| Crystal | Space group | System | Functional | Calculated E_gap [eV] | lab value |
|---|---|---|---|---|---|
| monoclinic InS | No. 12 | under biaxial strain of +2% in the (010) plane | HSE06 | 1.29 | unstrained InS (β, orthorhombic, Pnnm): band gap = 2.07 eV (indirect) |
| cubic Ta | No. 229 | 10 GPa | r2SCAN | 0.00 | Ta (Im-3m) at ambient pressure: band gap = 0 eV (a metal, no gap) |